Simulation summary

formula  space group  case  experimental value  theory  remark  result
trigonal Ru$_{2}$Co$_{3}$Rh  P3m1  -  -  DFT-PBEsol  -  density 11.10 g/cc; mean NN distance 2.505 Å; a-axis lattice constant 2.592 Å; c-axis lattice parameter 12.39 Å; average distance from Co to its 12 nearest neighbors 2.552 Å; average distance from Rh to its 12 nearest neighbors 2.606 Å
tetragonal TiAu$_{2}$  I4/mmm  (100) facet, 8.5 Å thick layer  -  DFT-PBE  -  N(E) within ~0.2 eV of E$_{F}$ 0.840 states/eV per atom; spin polarization near the Fermi level 33.94 %; maximum site-projected spin moment 0.945 μ_B
trigonal SnGe$_{4}$Si  P3m1  neutral antisite Sn on the Si sublattice, 54-atom supercell  -  DFT-PBE  -  mean radial shift ⟨Δr⟩ of the defect's first neighbours (negative if inward) 0.178 Å; largest displacement of a host atom 0.219 Å
In4GaAs2Sb3  R3m  (11-20) surface, 6.8 Å film  -  DFT-PBE  -  calculated direct band gap 0.634 eV
rhombohedral ZnGeN$_{2}$  R3m  (11$\bar{2}$0) facet, 8.1 Å thick layer  -  vdW-DF2  doubtful: it includes the strain energy of another functional's geometry  surface energy γ 1.2 J/m²
sphalerite-type CdTe  -  -  volume = 34.01 Å³/atom (diffraction)  DFT-PBEsol  -  cell volume per atom 34 Å³ per atom
cubic Rb$_{2}$KAsF$_{6}$  Fm$\bar{3}$m  -  -  SevenNet-l3i5+D3(BJ) (machine-learned potential)  -  cell volume per atom 19 Å³ per atom
monoclinic Hf$_{2}$V$_{2}$CN$_{3}$  C2/m  -  -  DFT-PBEsol  -  N(E) within ~0.2 eV of E$_{F}$ 0.495 states/eV per atom; Hill-averaged shear modulus G$_{H}$ 158.3 GPa; modulus of elasticity (Hill average) 397.5 GPa; Hill-averaged Poisson ratio 0.255; polycrystalline longitudinal sound velocity 6.795 km s⁻¹; transverse elastic wave velocity in the polycrystal 3.895 km s⁻¹
monoclinic Ga$_{2}$S$_{3}$  Cc  (010) facet, 6.6 Å thick layer  -  DFT-PBEsol  doubtful: it includes the strain energy of another functional's geometry  surface energy γ 0.4 J/m²
WVS₂Te₂  P3m1  Bi(Te) center (next to 3 V), 1 of 8 replaced  -  DFT (LDA)  doubtful: it includes the strain energy of another functional's geometry  substitution energy 0.9 eV
ilmenite CdSnO$_{3}$  R$\bar{3}$  (0001) facet, 20.0 Å thick layer  -  DFT-PBEsol  -  mean NN distance 2.084 Å; slab thickness between the outermost nuclei 17.88 Å; shortest nearest-neighbor distance 2.037 Å
monoclinic Pd$_{3}$Pt$_{5}$Ge$_{4}$Si$_{4}$  Cm  -  -  DFT-PBE  -  average distance from Pd to its 6 nearest neighbors 2.580 Å; average distance from Pt to its 6 nearest neighbors 2.571 Å
rhombohedral ordered Sn$_{0.5}$Ge$_{0.5}$Sb  R3m  (11$\bar{2}$0) facet, 9.7 Å thick layer  -  DFT (LDA)  -  vacuum work function 4.6 eV
tetragonal ZrWTe$_{8}$  P422  -  -  PET-OMat-S (machine-learned potential)  -  cell volume per atom 30 Å³ per atom
orthorhombic ZnCl$_{2}$  Pna2$_{1}$  (100) facet, 6.4 Å thick layer  -  DFT-PBE  -  CBM depth below vacuum 3.0 eV
SnMoS$_{4}$  -  Ta replacing Mo in a sheet, 25% Ta doping  -  DFT-PBE  -  N(E) within ~0.4 eV of E$_{F}$ 0.386 states/eV per atom